Calculations on Sn₃Pb₇Au₃Pt₇Sc₃Th₇ [#160] with r2SCAN+rVV10 yield a magnetic moment of 0.0 μ_B/atom.

With DFT (r2SCAN), we obtain for Eu2B2O5 [P21/c] a volume of 13 Å3/atom.

Calculations on the (001) facet of Al₂Lu₂S₂F₇ [#139] with DFT (r2SCAN) yield a surface energy per unit area of 0.8 J/m2.

With DFT (r2SCAN), we obtain for CuAg₅ intermetallic [#12] a calculated density of 10.19 g/cm^3, a decomposition energy (negative if stable) of 61 meV/atom, an E_coh of 2.98 eV per atom and a density of states at the Fermi level of 0.26 per eV per atom.

With hybrid DFT (HSE06), we obtain for Al₂RbCs₂AsSe₃ [#62] a calculated smallest direct gap of 2.66 eV and a bandgap calculated with spin–orbit coupling (SOC) of 2.65 eV.

When Ba3(AsO4)2 (R-3m) is measured, the volume is 15.63 Å³/atom (diffraction). Calculations on barium orthoarsenate (Ba₃(AsO₄)₂) [#166] with DFT (r2SCAN) yield a volume of 16 Å3/atom.

With r2SCAN+rVV10, we obtain for NbMoSe [P4/nmm] an exfoliation energy of 32.3 meV/Å² and a non-dispersion part of the exfoliation energy of 7.6 meV/Å².

Calculations on C15 Co₂Hf [#227] with DFT (r2SCAN) yield a magnetic moment of 0.7 μ_B/atom.

With HSE06, of the electrons alone, at long wavelengths, we obtain for scandium aluminate (ScAlO₃) [#161] a refractive index anisotropy (Δn) of 0.045 and a RI of 1.919.

With r2SCAN, against HSE06's band edges, we obtain for interstitial H in Sc3O4F [C2/m] a donor depth below Ec of 2.21 eV, a deepest defect energy level (above the VBM or below the CBM, whichever is closer) of 2.21 eV, an acceptor transition level relative to the valence band maximum of 3.98 eV and a defect formation energy of the +1 hydrogen interstitial at the valence band edge with respect to gaseous H₂ of -2.51 eV.

Calculations on the (2-1-12) facet of tin vanadium iodide (SnV₂I₆) [#162] with r2SCAN+rVV10 yield a surface energy per unit area of 0.3 J/m2.

With DFT (r2SCAN), we obtain for the (100) facet of lead aluminate (PbAl₂O₄) [#40] a valence band maximum below the vacuum level of 5.9 eV.

Calculations on ordered Mg₀.₂₅Zn₀.₇₅Te [#121] with DFT (r2SCAN) yield a magnetic moment of 0.0 μ_B/atom.

With DFT (r2SCAN), we obtain for the (001) facet of scandium hafnium palladium silicide (ScHf₅Pd₁₆Si₇) [#107] a surface energy per unit area of 1.8 J/m2.

Calculations on mercury beryllium telluride (HgBe₇Te₈) [#160] with r2SCAN+rVV10 yield a magnetic moment of 0.0 μ_B/atom.

With DFT (r2SCAN), we obtain for CuTaS3 [Pnma] a ΔHf of -0.9 eV per atom.